formula & space group & case & theory & result & measured \\
\hline
wurtzite CdS & P6_3mc & -2% uniaxial strain along [0001] & WC & calculated bandgap energy 1.03 eV & unstrained CdS (P63mc): band gap 2.4 eV (bulk) \\
orthorhombic BaIn2 & Imma & -0.75% biaxial strain in the (001) plane & WC & average volume per atom 31.3 A^3/atom & - \\
tetragonal TaNi2Si3 & P-4m2 & - & vdW-DF3-opt2 & average volume per atom 14.4 A^3/atom & - \\
TiCu2Al & Fm-3m & +1.5% uniaxial strain along [110] & AM05 & average volume per atom 13.3 A^3/atom & unstrained TiCu2Al (Fm-3m): volume 13.66 Å³/atom (diffraction) \\